DFT results

crystal & space group & experiment & method & result \\
\hline
BCaO$_{5}$W & C2/c & - & HSE & calculated least direct gap 1.49 eV \\
MgZrIrIn & F$\bar{4}$3m & - & HSE & calculated least direct gap 1.82 eV; calculated band gap with spin-orbit coupling 1.11 eV; calculated least direct gap with spin-orbit coupling 1.77 eV \\
LiAg5Br2Cl4 & Amm2 & - & HSE & calculated least direct gap 2.53 eV; calculated band gap with spin-orbit coupling 2.50 eV \\
K$_{4}$HCl$_{3}$ & Cmmm & - & HSE & calculated least direct gap 5.31 eV; calculated band gap with spin-orbit coupling 5.12 eV \\
S2BrCl & P1 & - & HSE & calculated least direct gap 2.97 eV; calculated band gap with spin-orbit coupling 2.95 eV \\
Ba2ScAlSe5 & Cmc21 & - & r²SCAN+rVV10 & calculated least direct gap 2.00 eV \\
KH4F5 & I41/a & - & HSE & calculated least direct gap 9.97 eV; calculated band gap with spin-orbit coupling 9.95 eV \\
C$_{30}$H$_{18}$N$_{6}$ & P$\bar{1}$ & - & HSE & calculated least direct gap 2.85 eV; calculated band gap with spin-orbit coupling 2.85 eV \\
Sr$_{8}$P$_{5}$F & I$\bar{4}$ & - & HSE & calculated least direct gap 1.70 eV; calculated band gap with spin-orbit coupling 1.69 eV \\
AgAsSe$_{3}$F$_{6}$ & C2/m & - & HSE & calculated least direct gap 2.77 eV; calculated band gap with spin-orbit coupling 2.71 eV \\
Ag2ZnNiF6 & P-1 & - & HSE & calculated least direct gap 3.82 eV \\
BaCu2Se2 & I4/mmm & BaCu2Se2 (Pnma): band gap = 1.63 eV (diffuse reflectance) & HSE & calculated least direct gap 1.22 eV; calculated band gap with spin-orbit coupling 1.16 eV \\